DFT results

## rhombohedral Br₃Cl₃K₂Ru in R3m, +3% biaxial strain in the (0001) plane, other dimensions held
PET-OMat-S (machine-learned potential) results
strain-induced change in total energy: 3.839 meV/atom
average in-plane stress (tensile positive): 0.603 GPa

## Hf3VCN3 in Amm2, spins ferromagnetic
DFT (r2SCAN) results
net magnetization: 0.20 μB/atom

## trigonal CuPt in P3m1, +2.25% biaxial strain in the (0001) plane
MEAM (force field) results
strain-induced change in total energy: 11.41 meV/atom
average in-plane stress (tensile positive): 5.619 GPa

## tetragonal Ba₂O₆SnTi in P4/mmm, +3% biaxial strain in the (001) plane
GLLB-SC results
theoretical VBM–CBM gap: 3.64 eV

## hexagonal BaLa₃P₃S in P6̄m2
PBE0 results
theoretical lowest direct bandgap: 2.458 eV

## anatase-type O₂Sn
DFT-PBE results
average electron effective mass: 0.20 mₑ
lab value: O2Sn (P42/mnm): electron mass 0.3 m_e (density-of-states)

## orthorhombic Ag₃Ni₃Sn₂ in Pmm2, -1.6% uniaxial strain along [001]
DFT-PBE results
unit-cell parameter a: 4.484 Å
lattice constant b: 5.712 Å
c: 5.039 Å
mass density: 9.484 g cm⁻³
average distance from each atom to its closest neighbor: 2.697 Å
shortest Ni–neighbor distance in the first coordination shell: 2.630 Å

## rhombohedral ordered Hf₀.₅Zr₀.₅NiSn in R3m, -2% uniaxial strain along [0001]
PET-MAD-S 1.6+D3(BJ) (machine-learned potential) results
strain-induced change in total energy: 4.115 meV/atom
uniaxial normal stress (compression negative): -3.603 GPa

## orthorhombic ordered HgS₀.₂₅Te₀.₅Se₀.₂₅ in Pmm2
DFT (LDA) results
mean atomic volume: 29.7 Å^3/atom

## orthorhombic ordered Zr₀.₅Ti₀.₅O₂ in Cmmm, +3% uniaxial strain along [001]
PBE0 results
theoretical VBM–CBM gap: 4.45 eV
lab value: unstrained Zr0.5Ti0.5O2 (alloy, Pbcn): band gap 3.65 eV (diffuse reflectance at room temperature)

## cubic Cl₆K₃La in Fm3̄m
vdW-DF-cx results
average electron effective mass: 0.50 mₑ

## hcp Ru in P6₃/mmc, at 6 GPa
EAM (force field) results
mean atomic volume: 13.4 Å^3/atom
lab value: Ru (P63/mmc) at ambient pressure: volume 13.57 Å³/atom (diffraction)

## tetragonal Nb₂O₁₀PTa in P4̄
PET-OMat-S+D3(BJ) (machine-learned potential) results
incompressibility: 49 GPa

## cubic CoSi in F4̄3m
WC results
remark: doubtful: it includes the strain energy of another functional's geometry
heat of formation: 0.37 eV per atom
lab value: CoSi (P213): formation enthalpy -100 kJ/mol (298 K)

## Cr2MoN3 in P-3m1
DFT-PBEsol results
mass density: 7.456 g cm⁻³
average distance from each atom to its closest neighbor: 2.060 Å
unit-cell parameter a: 2.897 Å
c: 7.415 Å
average distance from the Cr site to its 6 nearest neighbors: 2.043 Å

## rhombohedral HfO₄Si in R3̄m
TPSS results
theoretical lowest direct bandgap: 1.840 eV

## Hf3TiO8 in C222, +1% biaxial strain in the (001) plane
LDA+U results
remark: doubtful
directionally averaged hole effective mass (harmonic mean): 2.815 mₑ

## tetragonal Cs₂LaO₈Ta₂ in P4/mmm
SevenNet-0 (machine-learned potential) results
heat of formation: -2.62 eV per atom

## trigonal CGe₃ in P3m1, -0.8% uniaxial strain along [11-20]
DFT-PBEsol results
theoretical VBM–CBM gap: 0.00 eV

## NbReS4, sheet, +4.8% biaxial strain in its plane
DFT-PBE results
remark: without LO-TO splitting
maximum zone-center phonon frequency (no LO-TO splitting): 409 1/cm

## orthorhombic ordered Sc₂Hf₀.₅Zr₀.₅O₅ in Amm2
DFT-PBE results
directionally averaged hole effective mass (harmonic mean): 1.579 mₑ

## monoclinic HgNiO₄Pd₂ in C2/m
DFT (LDA) results
average distance from the Ni site to its 6 nearest neighbors: 1.893 Å

## monoclinic BeCd₂HgSe₄ in Pm
DFT-PBE results
mean atomic volume: 26.4 Å^3/atom

## InSbSeTe₂, two-dimensional crystal, on the lattice of BiSbTe2Se
hybrid DFT (HSE06) results
remark: doubtful
CBM depth below vacuum: 5.01 eV